Experimentally, Y2O3 (Ia-3) has a linear thermal expansion coefficient of 7.3 10⁻⁶/K (ceramic, 293 to 1073 K, melt-solidified, 14.8% porosity) and a Grüneisen parameter of 1.09 (bcc, high-temperature value, thermal expansion). According to r²SCAN, cubic Y$_{2}$O$_{3}$ [Ia$\bar{3}$, #206] has an average linear thermal expansivity at T = 300 K of 6.5 ppm/K, a mean coefficient of linear thermal expansion from 300 to 1000 K of 7.7 ppm/K, a direction-averaged linear thermal expansivity at 300 K from a full quasi-harmonic calculation of 6.7 ppm/K, a mode-averaged Grüneisen parameter ⟨γ⟩ at T = 300 K of 1.28, a (∂P/∂T)_V at 300 K of 2.9 MPa/K and a zero-point volume expansion of 0.61 % of volume.
At the r²SCAN level, Heusler Fe$_{2}$MnSi shows an average linear thermal expansivity at T = 300 K of 9.5 ppm/K, a mean coefficient of linear thermal expansion from 300 to 1000 K of 10.7 ppm/K, a direction-averaged linear thermal expansivity at 300 K from a full quasi-harmonic calculation of 10.1 ppm/K, an electronic contribution to the thermal expansion coefficient of 0.2 ppm/K, a mode-averaged Grüneisen parameter ⟨γ⟩ at T = 300 K of 1.77 and a (∂P/∂T)_V at 300 K of 6.0 MPa/K.
According to r²SCAN, Sc6WO12 [R-3] has an average linear thermal expansivity at T = 300 K of 7.2 ppm/K, a mean coefficient of linear thermal expansion from 300 to 1000 K of 8.6 ppm/K, a direction-averaged linear thermal expansivity at 300 K from a full quasi-harmonic calculation of 7.3 ppm/K, a mode-averaged Grüneisen parameter ⟨γ⟩ at T = 300 K of 1.38, a (∂P/∂T)_V at 300 K of 3.8 MPa/K and a zero-point volume expansion of 0.74 % of volume.
In experiments on MgS (cubic, Fm-3m), the linear thermal expansion coefficient is 14.6 10⁻⁶/K. At the r²SCAN level, MgS [F-43m] shows an average linear thermal expansivity at T = 300 K of 5.5 ppm/K, a mean coefficient of linear thermal expansion from 300 to 1000 K of 6.7 ppm/K, a direction-averaged linear thermal expansivity at 300 K from a full quasi-harmonic calculation of 5.7 ppm/K, a mode-averaged Grüneisen parameter ⟨γ⟩ at T = 300 K of 0.61, a (∂P/∂T)_V at 300 K of 0.98 MPa/K and a zero-point volume expansion of 0.61 % of volume.
At the r²SCAN level, Zn2SnO4 [P4122] shows an average linear thermal expansivity at T = 300 K of 7.1 ppm/K, a mean coefficient of linear thermal expansion from 300 to 1000 K of 8.5 ppm/K, a direction-averaged linear thermal expansivity at 300 K from a full quasi-harmonic calculation of 7.3 ppm/K, a mode-averaged Grüneisen parameter ⟨γ⟩ at T = 300 K of 1.22, a (∂P/∂T)_V at 300 K of 3.4 MPa/K and a zero-point volume expansion of 0.71 % of volume.
At the r²SCAN level, Ca$_{3}$Ta$_{2}$O$_{8}$ [C2/c, #15] shows an average linear thermal expansivity at T = 300 K of 8.0 ppm/K, a direction-averaged linear thermal expansivity at 300 K from a full quasi-harmonic calculation of 7.0 ppm/K, a mode-averaged Grüneisen parameter ⟨γ⟩ at T = 300 K of 1.12, a (∂P/∂T)_V at 300 K of 2.5 MPa/K, a zero-point volume expansion of 0.69 % of volume and a V(300 K) of 14.19 Å3/atom.
At the r²SCAN level, CoSn$_{2}$ [I4/mcm, #140] shows an average linear thermal expansivity at T = 300 K of 16.9 ppm/K, a mean coefficient of linear thermal expansion from 300 to 1000 K of 17.4 ppm/K, a direction-averaged linear thermal expansivity at 300 K from a full quasi-harmonic calculation of 19.4 ppm/K, an electronic contribution to the thermal expansion coefficient of 0.1 ppm/K, a mode-averaged Grüneisen parameter ⟨γ⟩ at T = 300 K of 2.28 and a (∂P/∂T)_V at 300 K of 5.0 MPa/K.
According to r²SCAN, olivine Mg$_{2}$GeO$_{4}$ has an average linear thermal expansivity at T = 300 K of 9.7 ppm/K, a mean coefficient of linear thermal expansion from 300 to 1000 K of 11.7 ppm/K, a direction-averaged linear thermal expansivity at 300 K from a full quasi-harmonic calculation of 10.1 ppm/K, a mode-averaged Grüneisen parameter ⟨γ⟩ at T = 300 K of 1.24, a (∂P/∂T)_V at 300 K of 3.4 MPa/K and a zero-point volume expansion of 1.00 % of volume.
As measured, MnPtF6 (R-3) has a volume of 13.30 Å³/atom (diffraction). At the r2SCAN+U level, MnPtF$_{6}$ [R$\bar{3}$, #148] shows an average linear thermal expansivity at T = 300 K of 18.4 ppm/K, a direction-averaged linear thermal expansivity at 300 K from a full quasi-harmonic calculation of 21.0 ppm/K, a mode-averaged Grüneisen parameter ⟨γ⟩ at T = 300 K of 0.49, a (∂P/∂T)_V at 300 K of 1.2 MPa/K, a zero-point volume expansion of 1.16 % of volume and a V(300 K) of 13.53 Å3/atom.
At the r2SCAN+rVV10 level, In$_{4}$Sb$_{3}$As [P$\bar{4}$3m, #215] shows an average linear thermal expansivity at T = 300 K of 5.3 ppm/K, a mean coefficient of linear thermal expansion from 300 to 1000 K of 5.6 ppm/K, a direction-averaged linear thermal expansivity at 300 K from a full quasi-harmonic calculation of 5.4 ppm/K, a mode-averaged Grüneisen parameter ⟨γ⟩ at T = 300 K of 0.63, a (∂P/∂T)_V at 300 K of 0.77 MPa/K and a zero-point volume expansion of 0.27 % of volume.
At the r²SCAN level, MnP-type RhAs shows an average linear thermal expansivity at T = 300 K of 11.2 ppm/K, a mean coefficient of linear thermal expansion from 300 to 1000 K of 11.8 ppm/K, a direction-averaged linear thermal expansivity at 300 K from a full quasi-harmonic calculation of 12.1 ppm/K, an electronic contribution to the thermal expansion coefficient of 0.1 ppm/K, a mode-averaged Grüneisen parameter ⟨γ⟩ at T = 300 K of 2.22 and a (∂P/∂T)_V at 300 K of 5.6 MPa/K.
At the r²SCAN level, CsCl-type IrAl shows an average linear thermal expansivity at T = 300 K of 7.6 ppm/K, a mean coefficient of linear thermal expansion from 300 to 1000 K of 8.3 ppm/K, a direction-averaged linear thermal expansivity at 300 K from a full quasi-harmonic calculation of 7.9 ppm/K, an electronic contribution to the thermal expansion coefficient of 0.1 ppm/K, a mode-averaged Grüneisen parameter ⟨γ⟩ at T = 300 K of 2.04 and a (∂P/∂T)_V at 300 K of 5.6 MPa/K.
Experiment gives RbCuO (I4/mmm) a volume of 22.04 Å³/atom (diffraction). At the r²SCAN level, RbCuO [I4/mmm, #139] shows an average linear thermal expansivity at T = 300 K of 19.5 ppm/K, a direction-averaged linear thermal expansivity at 300 K from a full quasi-harmonic calculation of 22.0 ppm/K, a mode-averaged Grüneisen parameter ⟨γ⟩ at T = 300 K of 1.06, a (∂P/∂T)_V at 300 K of 1.8 MPa/K, a zero-point volume expansion of 0.74 % of volume and a V(300 K) of 22.24 Å3/atom.
According to r²SCAN, famatinite-type Cu$_{3}$AsSe$_{4}$ has an average linear thermal expansivity at T = 300 K of 11.5 ppm/K, a mean coefficient of linear thermal expansion from 300 to 1000 K of 12.4 ppm/K, a direction-averaged linear thermal expansivity at 300 K from a full quasi-harmonic calculation of 12.3 ppm/K, an electronic contribution to the thermal expansion coefficient of 0.4 ppm/K, a mode-averaged Grüneisen parameter ⟨γ⟩ at T = 300 K of 1.23 and a (∂P/∂T)_V at 300 K of 2.3 MPa/K.
At the r²SCAN level, tetragonal W$_{5}$Si$_{3}$ shows an average linear thermal expansivity at T = 300 K of 6.6 ppm/K, a mean coefficient of linear thermal expansion from 300 to 1000 K of 7.2 ppm/K, a direction-averaged linear thermal expansivity at 300 K from a full quasi-harmonic calculation of 6.9 ppm/K, an electronic contribution to the thermal expansion coefficient of 0.1 ppm/K, a mode-averaged Grüneisen parameter ⟨γ⟩ at T = 300 K of 2.14 and a (∂P/∂T)_V at 300 K of 5.6 MPa/K.
In the lab, Ge (Fd-3m) shows a linear thermal expansion coefficient of 5.8 10⁻⁶/K (300 K) and a Grüneisen parameter of 0.76 (high-temperature value, thermal expansion). According to r²SCAN, Ge has an average linear thermal expansivity at T = 300 K of 6.4 ppm/K, a mean coefficient of linear thermal expansion from 300 to 1000 K of 7.0 ppm/K, a direction-averaged linear thermal expansivity at 300 K from a full quasi-harmonic calculation of 6.6 ppm/K, a mode-averaged Grüneisen parameter ⟨γ⟩ at T = 300 K of 0.81, a (∂P/∂T)_V at 300 K of 1.3 MPa/K and a zero-point volume expansion of 0.38 % of volume.
According to r2SCAN+rVV10, Al$_{2}$SbAs [P$\bar{4}$m2, #115] has an average linear thermal expansivity at T = 300 K of 4.5 ppm/K, a mean coefficient of linear thermal expansion from 300 to 1000 K of 5.2 ppm/K, a direction-averaged linear thermal expansivity at 300 K from a full quasi-harmonic calculation of 4.6 ppm/K, a mode-averaged Grüneisen parameter ⟨γ⟩ at T = 300 K of 0.62, a (∂P/∂T)_V at 300 K of 0.88 MPa/K and a zero-point volume expansion of 0.41 % of volume.
In experiments on Nb5Si3 (I4/mcm), the linear thermal expansion coefficient is 8.82 10⁻⁶/K. At the r²SCAN level, Nb$_{5}$Si$_{3}$ [I4/mcm, #140] shows an average linear thermal expansivity at T = 300 K of 5.9 ppm/K, a mean coefficient of linear thermal expansion from 300 to 1000 K of 6.5 ppm/K, a direction-averaged linear thermal expansivity at 300 K from a full quasi-harmonic calculation of 6.1 ppm/K, an electronic contribution to the thermal expansion coefficient of 0.1 ppm/K, a mode-averaged Grüneisen parameter ⟨γ⟩ at T = 300 K of 1.58 and a (∂P/∂T)_V at 300 K of 3.6 MPa/K.
In the lab, GeSb2Te4 (R-3m) shows a density of 6.467 g/cm³ (stable, layered, calculated from lattice parameters). In the lab, GeSb2Te4 (alloy, 21-layer polytype, R-3m) shows a linear thermal expansion coefficient of 16.7 10⁻⁶/K (295 K, synchrotron powder X-ray diffraction). According to r2SCAN+rVV10, hexagonal GeSb$_{2}$Te$_{4}$ [R$\bar{3}$m, #166] has an average linear thermal expansivity at T = 300 K of 21.0 ppm/K, a mode-averaged Grüneisen parameter ⟨γ⟩ at T = 300 K of 1.53, a (∂P/∂T)_V at 300 K of 2.0 MPa/K, a zero-point volume expansion of 0.33 % of volume, a V(300 K) of 31.56 Å3/atom and a ρ(300 K) of 6.21 g/cm³.
According to r²SCAN, La2Pd2O5 [P42/m] has an average linear thermal expansivity at T = 300 K of 8.7 ppm/K, a mean coefficient of linear thermal expansion from 300 to 1000 K of 9.8 ppm/K, a direction-averaged linear thermal expansivity at 300 K from a full quasi-harmonic calculation of 9.1 ppm/K, a mode-averaged Grüneisen parameter ⟨γ⟩ at T = 300 K of 1.51, a (∂P/∂T)_V at 300 K of 3.6 MPa/K and a zero-point volume expansion of 0.62 % of volume.
At the r²SCAN level, Ti$_{3}$Cu$_{3}$O [Fd$\bar{3}$m, #227] shows an average linear thermal expansivity at T = 300 K of 9.4 ppm/K, a mean coefficient of linear thermal expansion from 300 to 1000 K of 10.0 ppm/K, a direction-averaged linear thermal expansivity at 300 K from a full quasi-harmonic calculation of 9.8 ppm/K, an electronic contribution to the thermal expansion coefficient of -0.2 ppm/K, a mode-averaged Grüneisen parameter ⟨γ⟩ at T = 300 K of 1.52 and a (∂P/∂T)_V at 300 K of 4.6 MPa/K.
According to r2SCAN+rVV10, CuCd$_{2}$GaTe$_{4}$ [I$\bar{4}$2m, #121] has an average linear thermal expansivity at T = 300 K of 7.6 ppm/K, a mean coefficient of linear thermal expansion from 300 to 1000 K of 7.9 ppm/K, a direction-averaged linear thermal expansivity at 300 K from a full quasi-harmonic calculation of 8.0 ppm/K, a mode-averaged Grüneisen parameter ⟨γ⟩ at T = 300 K of 0.84, a (∂P/∂T)_V at 300 K of 1.1 MPa/K and a zero-point volume expansion of 0.33 % of volume.
At the r²SCAN level, CaMgGeO$_{4}$ olivine shows an average linear thermal expansivity at T = 300 K of 9.4 ppm/K, a mean coefficient of linear thermal expansion from 300 to 1000 K of 11.0 ppm/K, a direction-averaged linear thermal expansivity at 300 K from a full quasi-harmonic calculation of 9.7 ppm/K, a mode-averaged Grüneisen parameter ⟨γ⟩ at T = 300 K of 1.16, a (∂P/∂T)_V at 300 K of 2.8 MPa/K and a zero-point volume expansion of 0.88 % of volume.
As measured, MgGeO3 (R-3) has a linear thermal expansion coefficient of 7.77 10⁻⁶/K (333 K, X-ray powder diffraction). According to r²SCAN, MgGeO$_{3}$ ilmenite has an average linear thermal expansivity at T = 300 K of 7.4 ppm/K, a mean coefficient of linear thermal expansion from 300 to 1000 K of 9.3 ppm/K, a direction-averaged linear thermal expansivity at 300 K from a full quasi-harmonic calculation of 7.6 ppm/K, a mode-averaged Grüneisen parameter ⟨γ⟩ at T = 300 K of 1.33, a (∂P/∂T)_V at 300 K of 4.0 MPa/K and a zero-point volume expansion of 0.92 % of volume.